DFT results

| Crystal | Symmetry | Case | Method | Remark | Result | observed |
|---|---|---|---|---|---|---|
| GaAl4N5 | Immm | - | HSE06 | - | calculated energy band gap 4.54 eV | - |
| ordered In<sub>1.5</sub>Al<sub>0.5</sub>Se<sub>3</sub> | #8 | - | r2SCAN+D3(BJ) | - | min. optical phonon freq. at Γ (imag. as negative) -27.38 cm⁻¹ | - |
| Ti3Co2Ir3 | P-62m | -1.2% uniaxial strain along [0001] | r²SCAN | - | min. optical phonon freq. at Γ (imag. as negative) 86.48 cm⁻¹ | - |
| WNi3 | Pm-3n | - | r²SCAN | - | electronic DOS in a window of about ±0.2 eV centered on the Fermi energy 0.234 states/eV per atom; relative energy E<sub>rel</sub> (reference: I4/mmm structure) 21.15 meV atom⁻¹ | - |
| La<sub>2</sub>PtPdP<sub>2</sub> | #187 | ε<sub>biax</sub> = +1% in the (0001) plane | PET-OMat-S (machine-learned potential) | without LO-TO splitting | highest phonon wavenumber at q = 0 (without LO–TO splitting) 250 cm⁻¹ | - |
| YIrCoO<sub>6</sub> | #149 | - | MACE-MPA-0 (machine-learned potential) | not the ground state | Hill-averaged shear modulus G<sub>H</sub> 49.68 GPa; Young's modulus (Voigt–Reuss–Hill average) 132.9 GPa; C11 222.9 GPa; C12 116.4 GPa; C13 104.5 GPa; C33 156.0 GPa | - |
| InAl<sub>2</sub>NAs<sub>2</sub> | #156 | ε<sub>biax</sub> = +3% in the (0001) plane | SCAN0 | - | calculated energy band gap 1.03 eV | - |
| PbSi<sub>5</sub> | #12 | ε<sub>biax</sub> = -1.2% in the (001) plane | HSE06 | - | calculated energy band gap 0.42 eV | - |
| TaPd<sub>2</sub>Pt | #123 | - | HSE06 | - | min. optical phonon freq. at Γ (imag. as negative) 96.43 cm⁻¹ | - |
| SnHfSi<sub>2</sub>O<sub>8</sub> | #12 | - | r²SCAN | - | formation energy -2.67 eV/atom | - |
| BiRhBr6 | C2 | - | LDA | - | atomic volume 27.5 Å^3/atom | - |
| AgGaGeO4 | I-4 | - | r²SCAN | - | min. optical phonon freq. at Γ (imag. as negative) 67.89 cm⁻¹ | - |
| CaZrBi2 | R-3m | - | r²SCAN | without LO-TO splitting | highest phonon wavenumber at q = 0 (without LO–TO splitting) 181 cm⁻¹ | - |
| strontium hexafluoroplumbate | #148 | - | r2SCAN0 | - | atomic volume 21.1 Å^3/atom | SrPbF6 (P42/mmc): volume 15.20 Å³/atom (diffraction) |
| D022 niobium trialuminide | - | - | MS-B86bl | - | electronic DOS in a window of about ±0.2 eV centered on the Fermi energy 0.154 states/eV per atom; mean magnitude of the group velocity on the Fermi surface 2.874 10⁵ m/s | - |
| Sc<sub>3</sub>AgGa<sub>5</sub> | #189 | - | r²SCAN | - | electron-phonon resistivity at 300 K 69.1 μΩ cm | - |
| Ba<sub>2</sub>TeH<sub>2</sub> | #139 | - | SCAN+rVV10 | - | atomic volume 26.5 Å^3/atom | - |
| HfTiN2O | I4mm | - | MS0 | - | atomic volume 15.6 Å^3/atom | - |
| Cu<sub>2</sub>Ga<sub>2</sub>Se<sub>2</sub>TeS | #5 | - | PBE0+SOC | - | calculated energy band gap 2.07 eV | - |
| CdGaPSe | R3m | - | r²SCAN | - | hole eff. mass (directional harmonic avg.) 0.220 m0 | - |
| K<sub>2</sub>RuO<sub>2</sub>F | #164 | - | HSE06 | - | maximum local spin moment 0.766 μB | - |
| HfMo<sub>3</sub>N<sub>4</sub> | #221 | - | PET-OMat-S (machine-learned potential) | - | atomic volume 10.5 Å^3/atom | - |
| KRhTe<sub>2</sub> | #166 | - | GGA-PBEsol | - | min. optical phonon freq. at Γ (imag. as negative) 86.00 cm⁻¹ | - |
| Na<sub>2</sub>CaSnSTe<sub>3</sub> | #8 | ε<sub>biax</sub> = +1% in the (100) plane | r²SCAN | - | static k value 6.9 | - |